Within r²SCAN, tetragonal Ba<sub>2</sub>CuGa<sub>4</sub>Ge<sub>3</sub> [P-4m2, No. 115] is found to have a L* value of 79, an a* of 1, a b* of -2 and a C* of 2. Within r2SCAN+rVV10, monoclinic GdBr₃·6H₂O [#13] is found to have a magnetization of 0.31 T. cubic YMgHg<sub>2</sub> [Fm-3m, No. 225] was studied in r²SCAN, where its D(E<sub>F</sub>) with spin-orbit interaction equals 0.31 per eV per atom. ScPt9Sb2 [P4/mmm] was studied in r²SCAN, where its D(E<sub>F</sub>) with spin-orbit interaction equals 0.42 per eV per atom. monoclinic KCoRhCl<sub>6</sub> [C2, No. 5] was studied in HSE, where its calculated band gap E<sub>g</sub> equals 3.43 eV. Within r²SCAN, rhombohedral Cs<sub>2</sub>HfTe<sub>3</sub>O<sub>12</sub> [R-3m, No. 166] is found to have a r2SCAN E<sub>g</sub> w/o SOC of 2.34 eV. Within HSE, monoclinic LiCl<sub>2</sub>F<sub>8</sub> [C2/c, No. 15] is found to have a calculated spin-resolved band gap (one channel) of 5.86 eV. TiRhGa5 [P4/mmm] was studied in r²SCAN, where its electron occupation of the 4p subshell per gallium atom equals 2.1 and its barycentre of the filled part of the Ga 4p band referenced to the Fermi energy equals -4.36 eV. Within r2SCAN+U, monoclinic Na<sub>3</sub>ScCr<sub>2</sub>O<sub>6</sub> [C2/m, No. 12] is found to have a formation energy of -2.56 eV/atom. monoclinic Y<sub>4</sub>CoZn [C2/c, No. 15] was studied in r²SCAN, where its shear modulus μ equals 20.7 GPa, its E equals 54.5 GPa, its Poisson's ratio ν equals 0.32, its ρ equals 5.16 g/cm3, its bulk modulus (K) equals 49.3 GPa and its universal elastic anisotropy (A<sub>U</sub>) equals 0.53. NaFe(PO4)F [C2/c] was studied in r2SCAN+U, where its formation energy equals -2.44 eV/atom. Within r²SCAN, cubic MoMnFe<sub>2</sub> [F-43m, No. 216] is found to have a reflectance at a wavelength of 450 nm of 59 %, a reflectance at a wavelength of 550 nm of 58 %, a reflectance at a wavelength of 633 nm of 61 % and a reflectance at a wavelength of 650 nm of 61 %. rhombohedral Fe<sub>5</sub>Co<sub>2</sub> [R-3m, No. 166] was studied in r²SCAN, where its magnetic moment at the Co site equals 1.94 Bohr magnetons. trigonal RbAgNiCl<sub>6</sub> [P312, No. 149] was studied in r2SCAN+U+rVV10, where its formation energy equals -0.97 eV/atom. Within r²SCAN, BiGa2O2(AsO4) [C2/c] is found to have an E<sub>hull</sub> of 70 meV atom⁻¹, a cohesive energy per atom of 4.43 eV/atom, a ρ of 6.17 g/cm3 and a formation enthalpy with spin-orbit coupling of -1.593 eV/atom. Within r²SCAN, tetragonal Ti<sub>2</sub>RuPdSb<sub>2</sub> [I-42d, No. 122] is found to have an electron occupation of the 3d subshell per titanium atom of 2.8, a normalized first moment of the occupied Ti 3d projected density of states about the VBM of -1.60 eV, an electron occupation of the 4d subshell per ruthenium atom of 7.6, a normalized first moment of the occupied Ru 4d projected density of states about the VBM of -2.25 eV, an electron occupation of the 4d subshell per palladium atom of 9.2 and a normalized first moment of the occupied Pd 4d projected density of states about the VBM of -4.13 eV. orthorhombic TaMo<sub>2</sub>B<sub>4</sub> [Immm, No. 71] was studied in r²SCAN (remark: metallic, and in good metals electrons carry most of the heat), where its bulk modulus divided by modulus of rigidity equals 1.49, its compressional wave velocity equals 7.78 km s⁻¹, its transverse elastic wave velocity v<sub>t</sub> equals 4.63 km s⁻¹, its average speed of sound equals 5.12 km s⁻¹, its T<sub>Debye</sub> equals 713 K and its minimum lattice thermal conductivity equals 2.1 W m-1 K-1. Within r2SCAN+rVV10, orthorhombic RbNa<sub>2</sub>Sn<sub>2</sub>I<sub>7</sub> [Imm2, No. 44] is found to have an EFG V<sub>zz</sub> (Rb) of 0.35 ×10²¹ V/m², an asymmetry parameter η of the Rb EFG tensor of 0.91, an absolute value of the nuclear quadrupole coupling constant of rubidium of 1.12 MHz, a highest Rb NQR frequency of 0.631 MHz, an EFG V<sub>zz</sub> (Na) of 0.077 ×10²¹ V/m² and an asymmetry parameter η of the Na EFG tensor of 0.88. orthorhombic Hf<sub>6</sub>NiRh<sub>5</sub> [Immm, No. 71] was studied in r²SCAN, where its average Bader charge of Hf equals 1.58 e, its average Bader charge of Ni equals -1.29 e and its average Bader charge of Rh equals -1.64 e. Within r²SCAN, orthorhombic YAgS<sub>2</sub> [Pnma, No. 62] is found to have an electron DOS effective mass of 2.3 m_e, a conduction band effective density of states N<sub>c</sub> at room temperature of 8.7e+19 cm⁻³, an energy difference between the first and second conduction bands of 0.00 eV, a hole eff. mass of 0.92 m_e, a density-of-states mass m<sub>d</sub>* for holes of 0.93 m_e and a valence-band effective DOS at room temperature of 2.2e+19 cm⁻³. Within r²SCAN, tetragonal Ba<sub>2</sub>PtAu<sub>3</sub>In<sub>4</sub> [P-4m2, No. 115] is found to have an optical dielectric constant (real part, 633 nm) of -13 and an imaginary part of the dielectric constant at a wavelength of 633 nm of 15. Within r²SCAN, monoclinic RhTe<sub>2</sub> [C2/m, No. 12] is found to have a formation energy of -0.47 eV/atom. Within r²SCAN, tetragonal Sm<sub>4</sub>Co<sub>3</sub>Ga<sub>16</sub> [P4/mmm, No. 123] is found to have an atomic volume of 17.6 Å^3/atom. Measurements on it find a volume of 17.81 Å³/atom (293 K, diffraction). tetragonal Rb<sub>2</sub>MoOBr<sub>5</sub> [I4mm, No. 107] was studied in r2SCAN+U+rVV10, where its EFG V<sub>zz</sub> (Rb) equals 2.24 ×10²¹ V/m², its asymmetry parameter η of the Rb EFG tensor equals 0.35, its absolute value of the nuclear quadrupole coupling constant of rubidium equals 7.23 MHz, its highest Rb NQR frequency equals 3.69 MHz, its EFG V<sub>zz</sub> (Mo) equals -3.64 ×10²¹ V/m² and its asymmetry parameter η of the Mo EFG tensor equals 0.00. monoclinic MnP<sub>2</sub>O<sub>6</sub> [C2/c, No. 15] was studied in r2SCAN+U, where its E(VB) − E(VB−1) in the spin channel of the valence-band maximum equals 0.00 eV. Within r2SCAN+rVV10, monoclinic C<sub>10</sub>H<sub>10</sub>Cl<sub>2</sub>N<sub>2</sub>S<sub>2</sub>Zn [C2/c, No. 15] is found to have an electron occupation of the 2p subshell per nitrogen atom of 3.6, a normalized first moment of the occupied N 2p projected density of states about the VBM of -7.21 eV, an electron occupation of the 1s subshell per hydrogen atom of 0.6, a normalized first moment of the occupied H 1s projected density of states about the VBM of -6.57 eV, an electron occupation of the 3d subshell per zinc atom of 10 and a normalized first moment of the occupied Zn 3d projected density of states about the VBM of -5.64 eV. Within r2SCAN+U, selenate jarosite KFe<sub>3</sub>(SeO<sub>4</sub>)<sub>2</sub>(OH)<sub>6</sub> is found to have an electron effective mass m* of 6.80 m_e. Within r2SCAN+rVV10, triclinic LiPtH<sub>2</sub>F<sub>8</sub> [P-1, No. 2] is found to have an atomic volume of 10.9 Å^3/atom. orthorhombic Ca<sub>6</sub>CuIn<sub>5</sub> [Cmmm, No. 65] was studied in r²SCAN, where its absorptive part of the interband relative permittivity at 3 eV equals 8.1 and its absorptive part of the interband relative permittivity at 5 eV equals 4.8. monoclinic CsCOF<sub>3</sub> [P2<sub>1</sub>/c, No. 14] was studied in r²SCAN, where its effective mass of holes in the b direction equals 32 m_e and its valence-band hole effective mass at an angle of 3° to a equals 37 m_e. Within r²SCAN, monoclinic Ag<sub>4</sub>Au [C2/m, No. 12] is found to have an average interband contribution to Im(ε) in the 800–2500 nm range of 16. Within r²SCAN, orthorhombic SrCaTi<sub>2</sub>O<sub>6</sub> [Cmcm, No. 63] is found to have a band gap pressure coefficient of 15.4 meV/GPa, a calculated band-gap deformation potential dE_g/d ln V of -2.90 eV, a calculated dE_g^dir/d ln V of -2.93 eV and a bulk modulus (K) of 188 GPa.